DFT results

r²SCAN run on cinnabar CdTe, at the lattice parameters of HgTe (remark: doubtful) finished: G_VRH = 17.48 GPa, Hill Young's modulus E_H = 45.53 GPa, stiffness matrix element C11 = 58.10 GPa, stiffness matrix element C12 = 22.97 GPa, stiffness matrix element C13 = 30.05 GPa, stiffness matrix element C33 = 64.82 GPa [observed: unstrained CdTe (F-43m): shear modulus = 14.2 GPa, Young's modulus = 38.4 GPa]
SevenNet-0 (machine-learned potential) run on aluminum niobium oxide (AlNbO4) (Pbcn, #60) finished: G_VRH = 96.24 GPa, Hill Young's modulus E_H = 252.6 GPa, VRH Poisson's ratio = 0.312, polycrystalline P-wave velocity = 8.481 km s⁻¹, polycrystalline transverse sound velocity = 4.432 km s⁻¹, θ_D from elastic constants = 676.6 K
PET-MAD-S 1.6 (machine-learned potential) run on chalcopyrite GaCuSe2 finished: G_VRH = 27.86 GPa, Hill Young's modulus E_H = 72.96 GPa, stiffness matrix element C11 = 86.89 GPa, stiffness matrix element C12 = 52.27 GPa, stiffness matrix element C13 = 52.58 GPa, stiffness matrix element C33 = 85.64 GPa
LDA run on zinc-blende GaP (F-43m, #216) finished: G_VRH = 56.39 GPa, Hill Young's modulus E_H = 139.9 GPa, stiffness matrix element C11 = 142.8 GPa, stiffness matrix element C12 = 63.46 GPa, stiffness matrix element C44 = 71.38 GPa [observed: shear modulus = 56 GPa (polycrystal, 298 K), Young's modulus = 140 GPa, C11 = 141.2 GPa (cubic ZnS structure), C12 = 63 GPa (cubic, single crystal, 298 K), C44 = 70.33 GPa (single crystal, 300 K)]
PET-OMAD-S (machine-learned potential) run on magnesium zinc nitride (MgZn2N2) (P-3m1, #164) finished: G_VRH = 60.83 GPa, Hill Young's modulus E_H = 159.1 GPa, stiffness matrix element C11 = 254.1 GPa, stiffness matrix element C12 = 105.7 GPa, stiffness matrix element C13 = 88.30 GPa, stiffness matrix element C33 = 186.8 GPa
PBE+D3(BJ) run on diaspore (HAlO2) finished: G_VRH = 119.5 GPa, Hill Young's modulus E_H = 285.7 GPa [observed: shear modulus = 117.2 GPa (by Brillouin spectroscopy, on a single crystal)]
PBE run on indium phosphide (InP) (P63mc, #186), at the lattice parameters of InAs (remark: doubtful) finished: G_VRH = 26.52 GPa, Hill Young's modulus E_H = 62.85 GPa, stiffness matrix element C11 = 71.57 GPa, stiffness matrix element C12 = 19.28 GPa, stiffness matrix element C13 = 8.86 GPa, stiffness matrix element C33 = 82.22 GPa [observed: unstrained InP (F-43m): shear modulus = 34 GPa; unstrained InP (zincblende, F-43m): Young's modulus = 93.8 GPa (isotropic polycrystal average)]
PET-MAD-S 1.6 (machine-learned potential) run on hafnium silicide (HfSi) (Cmmm, #65), at the lattice parameters of TiSi finished: G_VRH = 84.23 GPa, Hill Young's modulus E_H = 223.8 GPa, VRH Poisson's ratio = 0.328, polycrystalline P-wave velocity = 5.280 km s⁻¹, polycrystalline transverse sound velocity = 2.670 km s⁻¹, θ_D from elastic constants = 365.3 K
PET-MAD-S 1.6 (machine-learned potential) run on HfMoO5 (Cm), Cm order with 71% unlike pairs finished: G_VRH = 38.80 GPa, Hill Young's modulus E_H = 104.2 GPa, maximum phonon frequency at Γ (simulation cell) = 965.5 cm⁻¹, energy difference ΔE with respect to the Pm ordered configuration = -57.57 meV/atom
MACE-MPA-0 (machine-learned potential) run on TiMoAgCu2 intermetallic (I4mm, #107) finished: G_VRH = 38.56 GPa, Hill Young's modulus E_H = 105.5 GPa, stiffness matrix element C11 = 195.2 GPa, stiffness matrix element C12 = 112.9 GPa, stiffness matrix element C13 = 110.9 GPa, stiffness matrix element C33 = 151.2 GPa
PET-OMat-S (machine-learned potential) run on NbAl5 intermetallic (R-3c, #167) finished: G_VRH = 70.97 GPa, Hill Young's modulus E_H = 173.8 GPa, stiffness matrix element C11 = 171.5 GPa, stiffness matrix element C12 = 44.43 GPa, stiffness matrix element C13 = 77.47 GPa, stiffness matrix element C33 = 223.1 GPa
GFN1-xTB (tight binding) run on SnSi2Ge3 (P3m1, #156) finished: G_VRH = 29.15 GPa, Hill Young's modulus E_H = 76.68 GPa, stiffness matrix element C11 = 110.8 GPa, stiffness matrix element C12 = 50.00 GPa, stiffness matrix element C13 = 41.27 GPa, stiffness matrix element C33 = 137.0 GPa